According to PBEsol, rock-salt rubidium iodide [Fm-3m] (P = 1.5 GPa) has an atomic volume of 43.7 Å3/atom. Experiment gives RbI (Fm-3m) at ambient pressure a volume of 49.21 Å³/atom (diffraction).
According to PBEsol, the strontium lead titanium oxide SrPbTi2O6 [P4/mmm] (P = 12 GPa) (remark: doubtful) has an effective mass of electrons of 0.57 m₀.
According to PET-OMat-S (machine-learned potential), CGeSi14 [P-4m2] has an atomic volume of 19.0 Å3/atom.
At the PBE level, Sc8InGaAl2N12 [P-1] (biaxially strained by -4.5% in the (001) plane) shows a strain energy of 73.77 meV per atom and a mean in-plane normal stress in the tension-positive convention of -25.75 GPa.
At the PBE level, Ga2AlPAs2 [I-4m2] (+2% biaxial strain in the (001) plane) shows a minimum optical phonon frequency ω_min at the Γ point (imaginary modes negative) of 82.25 cm-1.
At the SevenNet-l3i5 (machine-learned potential) level, the scandium aluminum gallium nitride ScAlGaN3 [Cm] shows a minimum optical phonon frequency ω_min at the Γ point (imaginary modes negative) of 128.3 cm-1.
At the PBE level, sulfur dioxide [P4_32_12] shows a calculated VBM–CBM gap of 2.71 eV.
At the SevenNet-0 (machine-learned potential) level, Nb2CN [P4/mmm] shows a G_VRH of 117.2 GPa, a Hill-averaged Young's modulus of 312.2 GPa, a single-crystal elastic constant C11 of 455.3 GPa, a single-crystal elastic constant C12 of 323.6 GPa, a single-crystal elastic constant C13 of 152.3 GPa and a single-crystal elastic constant C33 of 629.9 GPa.
At the PBE+D3 level, PbSiP2 [P3m1] (biaxially strained by +1.6% in the (0001) plane) shows an atomic volume of 26.9 Å3/atom.
According to r2SCAN, ordered Mg0.5Zn0.5O [P-6m2] has a heat of formation of -2.29 eV per atom.
According to PET-OMat-S (machine-learned potential), cobalt monogermanide [R-3m] has a heat of formation of -0.01 eV per atom.
At the PBEsol level, alpha-lithium nitride (biaxially strained by -1.5% in the (10-10) plane) shows a c lattice constant of 3.792 Å, a calculated density of 1.366 g/cc, a ⟨dNN⟩ of 1.977 Å, a minimum distance from N to its nearest neighbors of 1.896 Å, a maximum distance from N to its first-shell neighbors of 2.101 Å and an out-of-plane strain ε⊥ for the (10-10) orientation of 0.472 %. When unstrained Li3N (hexagonal alpha-Li3N, P6/mmm) is measured, a = 3.652, c = 3.87 Å (X-ray diffraction). When unstrained Li3N (hexagonal, P6/mmm) is measured, the density is 1.27 g/cm³ (298 K).
At the revPBE level, the tungsten titanium oxide WTiO4 [Cmmm] (biaxially strained by -1.5% in the (001) plane) shows a near-Fermi-level density of states (DOS, window half-width ≈ 0.2 eV) of 0.670 states/eV per atom, a strain energy of 6.187 meV per atom and a mean in-plane normal stress in the tension-positive convention of -5.611 GPa.
At the PBE level, In6PNAs4 [Pmm2] (+1.2% biaxial strain in the (001) plane) shows a strain energy of 1.751 meV per atom and a mean in-plane normal stress in the tension-positive convention of 0.868 GPa.
At the PBEsol level, PtNi4CuAl6 [Pm] (+1% uniaxial strain along [010]) shows a near-Fermi-level density of states (DOS, window half-width ≈ 0.4 eV) of 0.326 states/eV per atom, a strain energy of 0.341 meV per atom and a longitudinal stress in uniaxial tension (+) or compression (−) of 0.847 GPa.
At the PET-MAD-S 1.6 (machine-learned potential) level, the tantalum ruthenium phosphide TaRuP2 [Pmm2] shows a G_VRH of 92.75 GPa, a Hill-averaged Young's modulus of 241.1 GPa, a ν_VRH of 0.300, an isotropic aggregate VP of 5.756 km s⁻¹, a transverse elastic wave velocity in the polycrystal of 3.078 km s⁻¹ and a Debye temperature derived from elastic moduli of 418.9 K.
According to PBE, the sodium palladium carbide Na2PdC2 [P-3m1] (remark: doubtful: the cell isn't fully relaxed) has a calculated direct band gap of 0.863 eV. Experimentally, it has a smallest direct gap of 2.09 eV (powder, diffuse reflectance).
At the PBEsol+D3(BJ) level, CuSe [P4/nmm] (remark: doubtful: it includes the strain energy of another functional's geometry) shows a relative energy vs. the P63/mmc polymorph of -9.52 meV per atom.
At the PBEsol level, InGa2As2Sb [Imm2] (biaxially strained by +1% in the (001) plane) (remark: without LO-TO splitting) shows a highest optical phonon frequency at Γ of 251 cm-1.
According to r2SCAN, GeSi11 [P3m1] (in the PbSi11 lattice) has a calculated direct band gap of 1.560 eV.
At the PET-MAD-S 1.6 (machine-learned potential) level, CdO [Fm-3m] (at 4 GPa) shows an atomic volume of 12.7 Å3/atom. In experiments on CdO (Fm-3m) at ambient pressure, the volume is 12.95 Å³/atom (diffraction).
At the PBEsol level, MoFeGe [P-62m] (remark: not the ground state) shows a heat of formation of -0.11 eV per atom.
At the LDA level, ordered Sn0.5Ge0.25Si0.25 [P-4m2] (P = 4.5 GPa) (remark: without LO-TO splitting) shows a highest optical phonon frequency at Γ of 373 cm-1.
According to PBEsol, L11 PtCu has a near-Fermi-level density of states (DOS, window half-width ≈ 0.2 eV) of 0.419 states/eV per atom, an average vF of 7.490 10⁵ m/s, an isotropically averaged Drude plasma energy of 7.080 eV, a Drude plasma frequency for light polarized in the basal plane of 7.944 eV, an ωp ∥ c of 4.914 eV and a ρ × λ (directional average) of 7.993 10⁻¹⁶ Ω m².